Simulation summary

When W2MoO9 (Cmmm, no. 65) (at 2.5 GPa) is calculated with RPBE, the atomic volume is 15.2 Å3/atom.
When PbSi2N4 (I-42d, no. 122) is calculated with MACE-MPA-0 (machine-learned potential), the atomic volume is 12.2 Å3/atom.
When WReSe4 (P-6m2, no. 187) (at 1 GPa) is calculated with PBE+D3(BJ), the atomic volume is 19.2 Å3/atom.
When InAlAsSb (R3m, no. 160) (-1% uniaxial strain parallel to [0001]) is calculated with PET-OMAD-S (machine-learned potential), the atomic volume is 28.4 Å3/atom.
Measurements on LiTaO3 (R3c) find a volume of 10.57 Å³/atom (293 K, diffraction). When LiTaO3 (Pm-3m, no. 221) is calculated with PET-OMat-S (machine-learned potential), the atomic volume is 12.4 Å3/atom.
Experiment gives HfSiO4 (I41/amd) a volume of 10.73 Å³/atom (diffraction). When HfSiO4 (F-43m, no. 216) is calculated with PBE, the atomic volume is 23.0 Å3/atom.
When RuCo3Si8 (R-3m, no. 166) (at 4 GPa) is calculated with GFN1-xTB (tight binding), the atomic volume is 14.1 Å3/atom.
We ran SevenNet-0 (machine-learned potential) on In2Al2NAs3 (Pm, no. 6) (-2.4% uniaxial strain parallel to [100]) and found that its atomic volume is 21.5 Å3/atom.
As measured, unstrained YNbO4 (C2/c) has a volume of 12.22 Å³/atom (diffraction). When fergusonite YNbO4 (C2/c) (+2.25% uniaxial strain along [001]) is calculated with SevenNet-0 (machine-learned potential), the atomic volume is 12.8 Å3/atom.
Experimentally, MnAs (Pnma) has a volume of 16.73 Å³/atom (diffraction). We ran PET-OMat-S (machine-learned potential) on MnAs (P63/mmc, no. 194) and found that its atomic volume is 15.8 Å3/atom.
We ran MACE-MPA-0 (machine-learned potential) on NbP (I41md, no. 109) (-2% (001) biaxial strain) and found that its atomic volume is 15.2 Å3/atom.
We ran PBE on Na4SbTaAs4 (I222, no. 23) and found that its atomic volume is 29.1 Å3/atom.
When Sr2SnRuO6 (I4/m) is calculated with MACE-MPA-0 (machine-learned potential), the atomic volume is 13.2 Å3/atom.
We ran PBE+D3(BJ) on Mo4SSe3Te4 (P3m1) (-1.6% biaxial strain in the (0001) plane) and found that its atomic volume is 20.9 Å3/atom.
When Zr3V3C (Fd-3m) is calculated with PBE, the atomic volume is 16.3 Å3/atom.
When Ga2InAlAs4 (P3m1, no. 156) is calculated with LDA, the atomic volume is 23.5 Å3/atom.
When ordered Ge0.25Si0.75 (R3m, no. 160) (-1.2% (0001) biaxial strain) is calculated with MACE-MPA-0 (machine-learned potential), the atomic volume is 20.7 Å3/atom.
When AlBNAs (R3m, no. 160) is calculated with PBEsol, the atomic volume is 12.4 Å3/atom.
When Ga2Al2B3As7 (I-4m2, no. 119) (-1.2% uniaxial strain parallel to [100]) is calculated with PBEsol, the atomic volume is 18.5 Å3/atom.
We ran PBE+D3 on zinc blende BSb and found that its atomic volume is 18.2 Å3/atom.
When Zn8S5Se3 (P3m1) (-1% uniaxial strain along [1-100]) is calculated with r2SCAN, the atomic volume is 20.6 Å3/atom.
We ran r2SCAN+rVV10 on W2SSe3 (Pmn21) and found that its atomic volume is 20.1 Å3/atom.
We ran PBEsol on Pb2SnTiO6 (P4mm) (-1% biaxial strain in the (001) plane) and found that its atomic volume is 13.1 Å3/atom.
When Si7C4Ge3 (R3m) is calculated with rev-vdW-DF2, the atomic volume is 14.4 Å3/atom.